Computed values

| Compound | Space group | Theory | Result | measured |
|---|---|---|---|---|
| CaSi2B2O8 | P-1 | r2SCAN | high-frequency dielectric constant ε_∞ 3.19; lowest zone-center optical phonon frequency 97 1/cm; frequency of the highest optical mode at the Γ point (LO–TO splitting included) 1273 1/cm | - |
| Ba2ZnO3 | C2/c | r2SCAN | high-frequency dielectric constant ε_∞ 4.02; lowest zone-center optical phonon frequency 54 1/cm; frequency of the highest optical mode at the Γ point (LO–TO splitting included) 613 1/cm | - |
| Fr3As2Cl9 | Pnma | r2SCAN | high-frequency dielectric constant ε_∞ 3.78 | - |
| KLaPdO3 | Immm, no. 71 | r2SCAN | high-frequency dielectric constant ε_∞ 4.70; lowest zone-center optical phonon frequency 25 1/cm; frequency of the highest optical mode at the Γ point (LO–TO splitting included) 630 1/cm | - |
| LuTa3O9 | P21/m, no. 11 | r2SCAN | high-frequency dielectric constant ε_∞ 4.91; lowest zone-center optical phonon frequency -33 1/cm; frequency of the highest optical mode at the Γ point (LO–TO splitting included) 956 1/cm | - |
| Pb4Hf3TeO13 | R3m, no. 160 | HSE06 | high-frequency dielectric constant ε_∞ 4.81; lowest zone-center optical phonon frequency -51 1/cm; frequency of the highest optical mode at the Γ point (LO–TO splitting included) 820 1/cm | - |
| wurtzite InP | P63mc | HSE06+D3 | high-frequency dielectric constant ε_∞ 8.63; lowest zone-center optical phonon frequency 52 1/cm; frequency of the highest optical mode at the Γ point (LO–TO splitting included) 359 1/cm | InP (F-43m): electronic permittivity = 9.6 (300 K) |
| Bi4Ta2O11 | P-1 | HSE06 | high-frequency dielectric constant ε_∞ 5.20; lowest zone-center optical phonon frequency 43 1/cm; frequency of the highest optical mode at the Γ point (LO–TO splitting included) 917 1/cm | - |
| NdFeO3 | Pnma | HSE06, on the structure from r2SCAN | high-frequency dielectric constant ε_∞ 5.14 | electronic permittivity = 5.34 (orthorhombic perovskite, single crystal, along c, 300 K, IR reflectivity above phonon frequencies) |
| Ba3Mo2O9 | R-3c, no. 167 | HSE06 | high-frequency dielectric constant ε_∞ 3.87; lowest zone-center optical phonon frequency 51 1/cm; frequency of the highest optical mode at the Γ point (LO–TO splitting included) 877 1/cm | - |
| InTaO4 | C2/c | r2SCAN | high-frequency dielectric constant ε_∞ 4.68; lowest zone-center optical phonon frequency 88 1/cm; frequency of the highest optical mode at the Γ point (LO–TO splitting included) 802 1/cm | - |
| Nd2Si2O7 | P21/c, no. 14 | r2SCAN | high-frequency dielectric constant ε_∞ 3.46; lowest zone-center optical phonon frequency 60 1/cm; frequency of the highest optical mode at the Γ point (LO–TO splitting included) 1050 1/cm | - |